Calculated properties

Cd(C<sub>5</sub>H<sub>3</sub>O<sub>2</sub>N<sub>2</sub>)(N<sub>3</sub>) [P2<sub>1</sub>/c, #14]; r2SCAN; cell volume per atom 12 A^3/atom [experiment: volume 11.88 Å³/atom (293 K, diffraction)]
ZrAsSe [Immm, #71]; r2SCAN; ρ 6.57 g/cm³; formation energy with respect to competing phases -10 meV/atom; atomization energy per atom 4.97 eV per atom; electronic density of states at the Fermi level N(E<sub>F</sub>) 0.13 per eV per atom
(010)-oriented TbY<sub>2</sub>Ni surface [Pnma, #62]; r2SCAN; workfunction 2.9 eV
(211)-oriented ZnInAlS<sub>4</sub> surface [I-4, #82]; r²SCAN+rVV10; surface energy γ 0.8 J/m2
Y<sub>3</sub>GaO<sub>6</sub> [Cmc2<sub>1</sub>, #36]; HSEsol; cell volume per atom 13 A^3/atom
CdIn2SiAs4 [I-4]; r²SCAN+rVV10; theoretical electronic band gap 0.4 eV
Ba<sub>7</sub>PbAs<sub>16</sub>S<sub>32</sub> [P1, #1]; HSEsol; theoretical electronic band gap 2.6 eV
SnGe<sub>4</sub>O<sub>9</sub> [C2, #5]; G0W0 with the Bethe-Salpeter equation (from r²SCAN) (remark: estimated for the indirect exciton, with the direct one at 5.02 eV); theoretical optical band gap (G0W0-BSE) 4.91 eV
AgSbS [Pnma, #62]; HSE06; theoretical lowest direct bandgap 0.87 eV
Hf<sub>4</sub>TaN<sub>4</sub> [I4/m, #87]; r2SCAN; ΔE<sub>f</sub> -1.7 eV per atom
(01-18)-oriented BiScTe<sub>3</sub> surface [R3m, #160]; r²SCAN+D4; surface energy γ 0.4 J/m2
Ag<sub>2</sub>ZnGeTe<sub>2</sub>Se<sub>2</sub> [P1, #1]; r²SCAN+rVV10; ΔE<sub>f</sub> -0.3 eV per atom
W<sub>2</sub>NiB<sub>2</sub> [Immm, #71]; r2SCAN; ρ 14.54 g/cm³; formation energy with respect to competing phases -36 meV/atom; atomization energy per atom 7.05 eV per atom; electronic density of states at the Fermi level N(E<sub>F</sub>) 0.29 per eV per atom
Na2Au [I4/mcm]; r2SCAN; modulus of rigidity (G) 12 GPa; elastic modulus 32 GPa
K3AlTe3 [P21/c]; r²SCAN+rVV10; cell volume per atom 37 A^3/atom
(001)-oriented Lu<sub>17</sub>Al<sub>6</sub>WO<sub>36</sub> surface [P1, #1]; r2SCAN (remark: may be polar); surface energy γ 1.4 J/m2